crystal  space group  system  theory  remark  result  expt.
(010) monoclinic Na3SbCo2O6 surface  C2/m, monoclinic  9.1 Å thick film  BLYP  -  largest atomic spin magnetic moment 2.566 μ_B  -
Hg3ZnSe4  I-42m  -  Stillinger-Weber (force field)  without LO-TO splitting  highest optical phonon frequency at Γ 294 cm^-1  -
orthorhombic silicon(IV) oxide  Ibam, orthorhombic  Ir substitutional on Si (site 1 of 2), Ir doping level: 8.33%  HSEsol  -  calculated maximum gap around the Fermi energy 2.428 eV; calculated HOMO-LUMO gap 2.428 eV; M_tot per cell 1 μ_B; largest atomic spin magnetic moment 0.474 μ_B  undoped SiO2 (phase not stated): band gap 8.8 eV (approximate value)
monoclinic InAl2As3  Cc, monoclinic  -  DFT-HSE06  -  length of lattice vector a 7.118 Å; cell parameter along the b axis 12.35 Å; lattice parameter c 7.115 Å; density ρ 4.431 g cm⁻³; average nearest-neighbor distance 2.483 Å; β (conventional cell) 109.4 degrees  -
hexagonal SrAg3Ga2  P6/mmm, hexagonal  -  HISS  -  density of states within about 0.4 eV of the Fermi energy 0.371 states/eV per atom  -
double perovskite Y2CoMnO6  -  -  r2SCAN+rVV10  -  largest atomic spin magnetic moment 2.761 μ_B  -
tetragonal Rh5AuIn4  P4/mmm, tetragonal  Pd substitutional on Rh (next to 8 In and 6 Rh), substitution level 1/20  DFT-r2SCAN  -  energy of substitution -0.04 eV  -
orthorhombic MnFe4Co2  Fmm2, orthorhombic  -  MACE-MPA-0 (machine-learned potential)  -  formation energy from the elements 0.02 eV/atom  -
monoclinic Al6P4AsSb  Pm, monoclinic  neutral As-site vacancy, 48-atom cell, μi = μi(pure element)  DFT (LDA)  doubtful: it includes the strain energy of another functional's geometry  formation energy 4.02 eV  -
hexagonal HfZrCS  P6_3mc, hexagonal  Cl substitutional on S, substitution level 1/8  DFT-r2SCAN  -  length of lattice vector a 3.403 Å; lattice parameter c 12.16 Å; ⟨d⟩ from the doped site to its 6 NNs 2.740 Å; change in cell volume per atom 0.361 %  -
RhAsTe  Pca21  (100) surface, 9.2 Å film  DFT-PBEsol  -  workfunction 4.81 eV  -
SrTiF5  C2/c  -  PBEsol+DMFT  -  largest screened d-shell local moment in the paramagnetic phase 0.983 μ_B; maximum equal-time d-shell moment 1.212 μ_B  -
(11-20) rhombohedral Al5As2Sb3 surface  R3m, rhombohedral  8.4 Å thick film  DFT (LDA)  -  ionization potential (IP) 5.17 eV  -
hexagonal Ta4Mo3  P6/mmm, hexagonal  -  DFT-HSE06  -  formation energy from the elements -0.04 eV/atom  -
NiPd7Cu4Sn4  P-43m  -  SCAN+rVV10  doubtful: it includes the strain energy of another functional's geometry  formation energy from the elements -0.34 eV/atom  -
SnBr2  Pnma  -  DD-RSH-CAM  -  calculated maximum gap around the Fermi energy 3.512 eV; calculated HOMO-LUMO gap 3.512 eV  band gap 3.5 eV (single crystal, 300 K, optical absorption)